{"formula": "HfZr₂O₆", "sg": "I4/mmm", "xc": "PBE", "volume [Å3/atom]": 11}
{"formula": "BiAsSe₂Te", "case": "2D form, biaxially strained in plane by +2%", "xc": "PBE", "mean distance to the closest neighbouring atom [Å]": 2.842, "geometric thickness (center to center of the outermost atoms) [Å]": 6.930, "shortest Te nearest-neighbour distance [Å]": 3.016, "longest center-to-vertex distance in the Te coordination polyhedron [Å]": 3.272}
{"formula": "GeBi₂SeTe₃", "sg": "Imm2", "xc": "PET-OMat-S (machine-learned potential)", "wavenumber of the lowest-lying optical phonon at the Brillouin zone centre (negative if imaginary) [cm^-1]": -67.54}
{"formula": "MnBr₂", "case": "2D form, biaxially strained in plane by +0.5%", "xc": "PBE", "wavenumber of the lowest-lying optical phonon at the Brillouin zone centre (negative if imaginary) [cm^-1]": 77.52}
{"formula": "Pb₂ZrSnSe₆", "sg": "Cm", "case": "[100], [010] shear strain component = +0.75%", "xc": "r2SCAN", "mean distance to the closest neighbouring atom [Å]": 2.595, "shortest Sn nearest-neighbour distance [Å]": 2.479, "longest center-to-vertex distance in the Sn coordination polyhedron [Å]": 2.630}
{"formula": "W₂MoReS₈", "sg": "Pmm2", "xc": "GFN1-xTB (tight binding)", "remark": "doubtful: it relaxed to a cell whose proportions differ from the given one's by over 8%; without LO-TO splitting", "highest Γ-point phonon frequency [cm^-1]": 439}
{"formula": "LaAu₃InAl", "sg": "P2/m", "xc": "PET-OMat-S (machine-learned potential)", "volume [Å3/atom]": 22}
{"formula": "MoWO₆", "sg": "P4mm", "case": "(001)-plane biaxial strain: -1.6%", "xc": "SevenNet-0 (machine-learned potential)", "remark": "without LO-TO splitting", "highest Γ-point phonon frequency [cm^-1]": 1001}
{"formula": "CuZr", "sg": "Cm", "xc": "PBE", "electronic DOS in a window of about ±0.2 eV centered on the Fermi energy [states/eV per atom]": 1.059, "total energy with respect to the CsCl structure type [meV atom⁻¹]": -24.87}
{"formula": "Al2PSb", "sg": "R-3m", "xc": "PET-OMat-S (machine-learned potential)", "volume [Å3/atom]": 20}
{"formula": "Mg₂ZrTiO₆", "sg": "Fm-3m", "xc": "SevenNet-l3i5 (machine-learned potential)", "volume [Å3/atom]": 13}
{"formula": "Heusler MnCo2Si", "sg": "Fm-3m", "case": "at 7.5 GPa", "xc": "PBEsol", "magnetization M [μB per atom]": 1.2, "experimental value": "MnCo2Si (L2_1 full Heusler, Fm-3m) at ambient pressure: saturation moment per atom = 1.268 μB (4 K, neutron diffraction)"}
{"formula": "RuV2NbO8", "sg": "Cmmm", "xc": "SevenNet-0 (machine-learned potential)", "Voigt–Reuss–Hill shear modulus [GPa]": 56.22, "Young's modulus (Voigt–Reuss–Hill average) [GPa]": 153.8}
{"formula": "Na₂SeO", "sg": "P-6m2", "case": "pressurized to 2.5 GPa", "xc": "PET-MAD-S 1.6 (machine-learned potential)", "volume [Å3/atom]": 17}
{"formula": "WMoS₄", "sg": "P-6m2", "case": "ε_[1-100] = -2%, uniaxial", "xc": "GW (G0W0@PBE)", "calculated VBM–CBM gap [eV]": 1.3, "experimental value": "unstrained WMoS4 (alloy, P63/mmc): band gap = 1.4 eV (photoluminescence at ambient conditions)"}
{"formula": "CuBiF₄", "sg": "R-3m", "xc": "r2SCAN", "calculated lowest direct band-gap energy E_dir [eV]": 1.077}